HSEsol run on BaCaTi₂O₆ in P4mm, +3% biaxial strain in the (001) plane finished: computed smallest direct gap = 3.648 eV
PET-OMat-S (machine-learned potential) run on Pt₃Au₂CuSn₆ in P3̄m1 finished: formation energy = -0.4 eV per atom
SevenNet-0 (machine-learned potential) run on MgCd₂Zn₃O₆ in C222, +3% shear strain between [100] and [010] finished: energy relative to the unstrained cell = 2.039 meV/atom, shear stress = 1.577 GPa
PBEsol run on GeSi3 in R3m, -1% biaxial strain in the (0001) plane finished: volume = 20 Å³ per atom
PBEsol run on YBi₂O₄Cl in P4/mmm finished: lattice constant a = 3.845 Å, lattice constant c = 8.830 Å, density = 7.713 g/cm³, mean distance to the nearest neighbour = 2.381 Å, shortest distance from Cl to its first shell of neighbours = 3.331 Å, longest distance from Cl to its first shell of neighbours = 3.845 Å; vs observed: a = 3.85, c = 8.884 Å (synchrotron powder XRD)
PBEsol run on BaMg2P2 in P-3m1 finished: lowest optical phonon at the zone centre (negative if imaginary) = 106.7 cm⁻¹, mean electronic relative permittivity = 8.603, long-wavelength refractive index (mean over directions) = 2.933
MACE-MPA-0 (machine-learned potential) run on FePdNi2 in R3m, -1% uniaxial strain along [0001] finished: energy relative to the unstrained cell = 1.168 meV/atom, uniaxial stress, positive in tension = -2.973 GPa
r²SCAN run on Zr4WC5 in R-3m, -1% biaxial strain in the (0001) plane finished: density of states within about 0.2 eV of the Fermi level = 0.203 states/eV per atom, energy relative to the unstrained cell = 4.410 meV/atom, mean in-plane stress, positive in tension = -5.698 GPa
PBEsol run on ZrTiO₄ in Pc, -2.4% biaxial strain in the (010) plane finished: hole mass (harmonic mean over directions) = 2.057 m_e
PET-MAD-S 1.6 (machine-learned potential) run on zinc-blende GaN in F-43m, +3% biaxial strain in the (001) plane finished: volume = 12 Å³ per atom; vs observed: unstrained GaN (P63mc): volume 11.52 Å³/atom (diffraction)
PBE+D3(BJ) run on Sb₂S₃ in R3̄m, -0.5% biaxial strain in the (0001) plane finished: strain normal to the (0001) plane = 0.505 %
PBEsol run on HfRuMoN₃ in I4mm, at 8 GPa finished: density of states within about 0.2 eV of the Fermi level = 0.789 states/eV per atom